Computed values

| Formula | Symmetry | System | Functional | Remark | Result | measured |
|---|---|---|---|---|---|---|
| HfTiAgCu | #99 | - | PET-OMat-S (machine-learned potential) | - | lowest q = 0 optical phonon frequency ν_opt (minus sign if imaginary) 114.6 cm⁻¹ | - |
| Ag2CuGaF6 | C2/m | - | PBEsol+D3(BJ) | doubtful | static k value 8.2 | - |
| CaZr2Ag2 | #139 | cell parameters taken from CaZr2Pt2 | HISS | - | theoretical band gap Eg 0.00 eV | - |
| TiAl3-type Pd3In | I4/mmm | +1.5% uniaxial strain along [110] | r2SCAN | - | length of lattice vector a 4.156 angstrom; c lattice constant 7.432 angstrom; volumetric mass density 11.23 g/cm3; average distance from each atom to its closest neighbor 2.787 angstrom; shortest In nearest-neighbour distance 2.787 angstrom; longest In bond length in the first coordination shell 2.960 angstrom | unstrained Pd3In (I4/mmm): a = 4.1, c = 7.476 Å |
| ordered Mg0.5Cd0.5S | #156 | - | LAK | - | formation energy per atom -1.32 eV/atom | - |
| monoclinic gallium sesquioxide | - | (001) in-plane biaxial strain of -1.5% | PBEsol | - | theoretical Eg (direct) 2.416 eV | unstrained Ga2O3 (β, C2/m): smallest direct gap 4.9 eV (ARPES) |
| zinc blende cadmium(II) telluride | - | (111) in-plane biaxial strain of +1% | r2SCAN | - | mean atomic volume 35.7 A^3/atom | unstrained CdTe (F-43m): volume 34.01 Å³/atom (diffraction) |
| CsNaCdTe2 | I-4m2 | - | PET-OMAD-S (machine-learned potential) | - | elastic constant C44 8.14 GPa; Poisson's ratio (Voigt–Reuss–Hill average) 0.262; vL (polycrystal) 2.480 km/s; polycrystalline transverse sound velocity 1.408 km/s; Debye temperature derived from elastic moduli 142.6 K | - |
| CoAsO4 | #12 | under an applied pressure of 4 GPa | MACE-MPA-0+D3(BJ) (machine-learned potential) | - | mean atomic volume 10.1 A^3/atom | - |
| RuZnGa2 | #123 | - | PBEsol | without LO-TO splitting | highest Γ-point phonon frequency 218 cm⁻¹ | - |
| Cd4S3Te | Cm | - | PBEsol | - | mean atomic volume 26.9 A^3/atom | - |
| Na2In3Cl5 | C2/m | - | LDA | doubtful: it includes the strain energy of another functional's geometry | formation energy per atom -1.26 eV/atom | - |